| Crystal | Symmetry | System | experiment | Method | Remark | Maximum zone-center phonon frequency (no LO-TO splitting) [1/cm] |
|---|---|---|---|---|---|---|
| InBNP | P-6m2 | - | - | PBE+D3(BJ) | without LO-TO splitting | 726 |
| ZrPtGe | F-43m | - | - | PET-OMat-S (machine-learned potential) | without LO-TO splitting | 201 |
| rock-salt titanium nitride | - | at 9 GPa | - | GFN1-xTB (tight binding) | without LO-TO splitting | 316 |
| ZrSiC2 | R3m | +4.5% biaxial strain parallel to (0001), zero out-of-plane strain | - | PET-OMat-S (machine-learned potential) | without LO-TO splitting | 683 |
| gallium telluride | - | nanosheet | - | MS2 | without LO-TO splitting | 291 |
| rutile-type zirconium dioxide | - | +2.4% (001) biaxial strain | unstrained ZrO2 (monoclinic, P21/c): highest zone-centre phonon 753 cm⁻¹ (powder, Raman spectroscopy) | GGA-PBEsol | without LO-TO splitting | 728 |
| ordered ZnSe0.4Te0.6 | R3m | - | - | PET-OMAD-S (machine-learned potential) | without LO-TO splitting | 228 |
| ordered Ge0.375Si0.625 | Amm2 | ε = -2.4% along [010], all other strain components zero | - | SevenNet-l3i5 (machine-learned potential) | without LO-TO splitting | 446 |
| Pb3ZrTi2O9 | P4mm | - | - | SevenNet-l3i5 (machine-learned potential) | doubtful: it relaxed to a cell whose proportions differ from the given one's by over 8%; without LO-TO splitting | 895 |
| Ga2AlSbAs2 | P3m1 | - | - | MACE-MPA-0 (machine-learned potential) | without LO-TO splitting | 338 |
| α-Ti | P63/mmc | - | - | rev-vdW-DF2 | without LO-TO splitting | 183 |
| O2-LiCoO2 | P63mc | -1.5% biaxial strain in the (0001) plane | unstrained LiCoO2 (rhombohedral layered, R-3m): highest zone-centre phonon 595 cm⁻¹ (Raman spectroscopy) | GGA-PBEsol | without LO-TO splitting | 646 |
| ordered Sn0.5Ge0.5C7 | Amm2 | - | - | SevenNet-0 (machine-learned potential) | without LO-TO splitting | 1068 |
| TlInP2 | R3m | +2% (11-20) biaxial strain | - | GGA-PBE | without LO-TO splitting | 284 |
| Nb2CrN3 | P-6m2 | - | - | PET-OMat-S (machine-learned potential) | without LO-TO splitting | 658 |
| Bi3GaO6 | R3 | - | - | MACE-MPA-0+D3(BJ) (machine-learned potential) | without LO-TO splitting | 564 |
| ordered In0.5Ga0.5N | P3m1 | -1.5% (0001) biaxial strain | - | r²SCAN | without LO-TO splitting | 677 |
| ThGa2 | I41/amd | +0.8% biaxial strain in the (001) plane | - | r²SCAN | without LO-TO splitting | 264 |
| BaSc2Si2O8 | P-3 | - | - | rigid-ion Morse (force field) | doubtful: it relaxed to a cell whose proportions differ from the given one's by over 8%; without LO-TO splitting | 988 |
| B2Al4NAs5 | P3m1 | - | - | PET-MAD-S 1.6 (machine-learned potential) | without LO-TO splitting | 784 |
| AgNiAl | R3m | - | - | SevenNet-l3i5 (machine-learned potential) | without LO-TO splitting | 380 |
| SnGeSiO6 | P2 | - | - | MACE-MPA-0 (machine-learned potential) | without LO-TO splitting | 1029 |
| rock-salt VN | Fm-3m | - | - | PET-MAD-S 1.6 (machine-learned potential) | without LO-TO splitting | 352 |
| PtAg3 | Pm-3m | - | - | GGA-PBE | without LO-TO splitting | 170 |
| Ga3PAsSb | P3m1 | - | - | PET-OMAD-S (machine-learned potential) | without LO-TO splitting | 338 |
| CSi2O6 | C222 | - | - | GGA-PBE | without LO-TO splitting | 1238 |
| zinc-blende cadmium telluride | F-43m | - | highest zone-centre phonon 141 cm⁻¹ (Raman scattering) | PBE+D3(BJ) | without LO-TO splitting | 147 |
| GaBNSb | P-6m2 | fixed AlBNSb cell | - | vdW-DF-cx | without LO-TO splitting | 912 |
| SbNbS4 | Cmmm | - | - | SevenNet-0 (machine-learned potential) | without LO-TO splitting | 353 |
| titanium disulfide | P-3m1 | +0.5% (0001) biaxial strain | - | LDA | without LO-TO splitting | 381 |
| TiZrTaV | Pmm2 | - | - | MACE-MPA-0 (machine-learned potential) | without LO-TO splitting | 174 |
| NiSi2 | Fm-3m | - | - | GGA-PBE | without LO-TO splitting | 312 |